| Crystal | Symmetry | System | Functional | Remark | Theoretical band gap [eV] | experimental value |
|---|---|---|---|---|---|---|
| PtPdSi2 | Pmn2_1 | - | rSCAN | - | 0.0 | - |
| β-Si3N4 | - | at p = 4 GPa | PBE+D3(BJ) | - | 4.4 | Si3N4 (amorphous) at ambient pressure: band gap = 5.0 eV (stoichiometric) |
| Al2ScLaO6 | Imm2 | - | GW (G0W0@PBE) | - | 6.0 | - |
| cubic BAs | F-43m | - | revPBE | - | 1.3 | band gap = 1.82 eV (zincblende) |
| ordered Hf0.5Ti0.5O2 | Cmmm | - | r²SCAN0 | - | 4.6 | Hf0.5Ti0.5O2 (orthorhombic, Pbcn): optical gap = 3.42 eV (film, annealed, indirect allowed transition, XPS Hf:Ti 0.38:0.62, optical absorption) |
| Al2Ga3ScN6 | Cm | uniaxial ε_[100] = +1.5%, ε⊥ = 0 | DFT (PBE) | - | 2.5 | - |
| AlBAs2 | P3m1 | - | PW91 | - | 0.2 | - |
| FeBN2 | P-3m1 | at 4 GPa | r²SCAN+rVV10 | - | 0.0 | - |
| AsSbSe2Te | - | atomically thin sheet | hybrid DFT (HSE06) | - | 1.1 | - |
| NaFeAs | P4/nmm | +2.4% biaxial strain in the (001) plane, other dimensions held | DFT (PBEsol) | - | 0.0 | - |
| ordered Ga0.75Al0.25N | Pm | - | GW (G0W0@PBE) | - | 3.4 | Ga0.75Al0.25N (alloy, P63mc): band gap = 3.95 eV (film, 106 nm, 300 K, spectroscopic ellipsometry) |
| ordered In0.5Ga0.5S0.125Se0.875 | P3m1 | (0001) biaxial strain, ε = -1.5% | HSE06@PBE | - | 1.5 | - |
| Mn2STe | R3m | +1.5% shear strain between [0001] and [11-20] | DFT (PBE) | - | 0.0 | - |
| HfSnO2S | P4/mmm | at p = 2 GPa | HSE06@PBE | - | 1.2 | - |
| CuPbO2 | P4mm | - | DFT (PBE) | - | 0.0 | - |
| trigonal Te | - | (0001) biaxial strain, ε = +0.8% | PBE+D3(BJ) | doubtful: the gap is so narrow that the bands may be crossed or inverted | 0.0 | unstrained Te (P3121): band gap = 0.33 eV (0 K) |
| TiTaAl2 | C2/m | - | RPBE | - | 0.0 | - |
| Li2Na2OSe | R-3m | - | DFT (PBE) | - | 1.1 | - |
| GaAuSeTe | - | atomically thin sheet | WC | - | 0.0 | - |
| PtSnS4 | P2/m | (100) biaxial strain, ε = +2% | r²SCAN+rVV10 | - | 0.6 | - |
| WSrBa2O6 | R-3 | - | PBE0@PBE | - | 5.5 | - |
| InTlTe5 | I-4 | ordered I-4 structure with 33% unlike-atom pairs | PBE0 | - | 1.2 | - |
| Sr2HfSnO6 | I4/m | - | revTPSS | - | 4.3 | - |
| Ni3Co2Tb | Cmmm | +2% equibiaxial strain in (100), other strain components zero | DFT (PBEsol) | - | 0.0 | - |
| LaTi2NbO7 | Cmcm | on the lattice of LaY2NbO7 | DFT (PBE) | - | 0.0 | - |
| cubic perovskite ZrBaO3 | - | - | GW (G0W0@PBE) | - | 4.6 | band gap = 4.97 eV (powder, 295 K, diffuse reflectance) |
| chloromagnesite (MgCl2) | - | at p = 1 GPa | DFT (LDA) | - | 5.4 | MgCl2 (R-3m) at ambient pressure: band gap = 9.2 eV |
| InB5N4P2 | P3m1 | on the lattice of GaB5N4P2 | PBE+D3(BJ) | - | 0.0 | - |
| BiSb3SeTe5 | R3m | uniaxially strained by -3% along [1-100] | PBE+D3 | doubtful: the gap is so narrow that the bands may be crossed or inverted | 0.0 | - |
| Ag2S | Cmcm | starting from the Cmcm structure | hybrid DFT (HSE06) | doubtful: the k-points may have missed a band edge, or a crossing of bands | 2.3 | Ag2S (α, monoclinic): band gap = 1.0 eV (298 K, approximate) |
| Sc3In2N5 | I4/mmm | +0.75% uniaxial strain along [001] | DFT (LDA) | - | 0.4 | - |
| 27R-SiC | - | uniaxially strained by +3% along [0001] | DFT (PBEsol) | - | 1.8 | unstrained SiC (6H, P63mc): band gap = 3.02 eV |